A (100) slab of Sn2ZnLu [P4/nmm] (8.5 Å thick film) was studied in DFT-LDA, where its mean density of states in a window of roughly ±0.2 eV centred on EF equals 0.537 states/eV per atom. Within SOGGA, La3CBi [Pm-3m] is found to have a calculated band gap of 0.00 eV. Within r2SCAN meta-GGA, Zn substituting for Sn in CoPt9Sn2 [P4/mmm] (1 in 4) (remark: not the ground state) is found to have a mean density of states in a window of roughly ±0.4 eV centred on EF of 0.650 states/eV per atom, a spin polarization near EF of -9.11 %, a total spin moment per cell of 7.524 μB and a highest spin moment of any atom of 2.382 μB. Within DFT (PBEsol), the neutral Ca vacancy in PdCaO3 [Cmcm] (simulation box of 30 atoms) is found to have a total spin moment per cell of 2 μB and a highest spin moment of any atom of 0.249 μB. zinc-blende SnC [F-43m] was studied in r2SCAN meta-GGA, where its volume equals 16.1 Å^3/atom. Within r2SCAN meta-GGA, Ni7Pd2Fe2Mn [P-4m2] is found to have a length of lattice vector a of 3.616 Å and a c-axis lattice parameter of 10.84 Å. Within r2SCAN+D3(BJ), substitutional Ge on the Ga site (site 2 of 2) in Al2GaP3 [P3m1] (sublattice concentration 1/8) (remark: doubtful: the moment doesn't fit the electron count, so bands are partly filled on this k-mesh) is found to have a calculated largest gap near EF of 1.035 eV and a calculated E_gap (HOMO-LUMO) of 0.000 eV. The (001) surface of In2O3 [C2/m] (6.6 Å film) was studied in r2SCAN meta-GGA, where its γ_surf equals 0.90 J/m2. Au3Ag4Sn2 [C2/m] was studied in r2SCAN meta-GGA, where its enthalpy of formation equals -0.02 eV per atom. W7TiO16 [P1] was studied in PBEsol+DMFT, where its calculated band gap equals 0.00 eV. Within r2SCAN meta-GGA, a neutral Ga vacancy in MgGa3 [Pm-3m] (32-atom cell) is found to have an average outward movement of the atoms coordinating the defect site of -0.064 Å and a maximum displacement of a host atom from its unrelaxed position of 0.145 Å. Within BEEF-vdW, LuH2Br [R-3m] is found to have a volume of 15.6 Å^3/atom. Within DFT (PBEsol), a neutral Pd-on-Se antisite defect (next to 3 Pd) in SnPd2Te3Se3 [Cm] (simulation box of 27 atoms) (remark: doubtful) is found to have a mean density of states in a window of roughly ±0.4 eV centred on EF of 0.445 states/eV per atom. Cd2Zn8Se7STe2 [C2] was studied in HSE06 hybrid DFT, where its calculated band gap equals 1.55 eV. Substitutional Cd on the In site (6-fold site) in In2Ba2O5 [Pmm2] (25% Cd doping) was studied in HSE06 hybrid DFT (remark: doubtful: the k-mesh, or the interpolation on it, may be too coarse), where its calculated largest gap near EF equals 0.758 eV, its total spin moment per cell equals 0.500 μB and its highest spin moment of any atom equals 0.163 μB. As measured, In2Ba2O5 (Ima2) has an optical gap of 2.94 eV (at an unstated temperature, by diffuse reflectance spectroscopy, on a polycrystal). Within N12, a (101) slab of BiLu2O2 (roughly 7 angstroms thick, using the ordered phase's crystallographic axes, outermost lutetium atoms replaced by lanthanum) (remark: doubtful) is found to have a work function Φ of 1.56 eV. Within r2SCAN+SOC, a (11-20) slab of TiTa3C4 [R-3m] (7.8 Å thick film) is found to have a work function Φ of 3.92 eV. A neutral Co vacancy in Ta2Co2AlSb [I-42d] (24-atom cell, from the pure elements) was studied in DFT (PBEsol), where its defect formation energy equals 3.44 eV. Substitutional Fe on the Co site in tetragonal CoMg2H5 (sublattice concentration 1/8) was studied in HSE06 hybrid DFT, where its calculated largest gap near EF equals 1.086 eV, its calculated E_gap (HOMO-LUMO) equals 1.086 eV, its total spin moment per cell equals 1 μB and its highest spin moment of any atom equals 0.681 μB. Experiment gives undoped CoMg2H5 (P4/nmm) a band gap of 2.0 eV (empty Mg p-states to valence band edge, X-ray absorption and emission). Within rMS-RPBEl, the neutral Te vacancy (next to 2 Cd and 2 Pb) in Cd5PbS3Te3 [Cm] (relative to the pure elements, supercell of 36 atoms) (remark: doubtful: it includes the strain energy of another functional's geometry) is found to have a defect formation energy of 0.87 eV. Within DFT (PBEsol), a (110) slab of Co2VMg [P4/mmm] (4.0 Å thick film) is found to have a mean density of states in a window of roughly ±0.2 eV centred on EF of 1.039 states/eV per atom and a highest spin moment of any atom of 0.000 μB. Within HSE06 hybrid DFT, a neutral Al interstitial in In3AlP4 [R-3m] (32-atom cell) is found to have a mean density of states in a window of roughly ±0.4 eV centred on EF of 0.215 states/eV per atom. Ta4V2C3 [P3m1] was studied in r2SCAN meta-GGA, where its length of lattice vector a equals 3.050 Å and its c-axis lattice parameter equals 14.37 Å. Within r2SCAN meta-GGA, a (100) slab of GaAu4Hf [Cmmm] (4.9 Å thick film) is found to have a mean density of states in a window of roughly ±0.2 eV centred on EF of 0.628 states/eV per atom.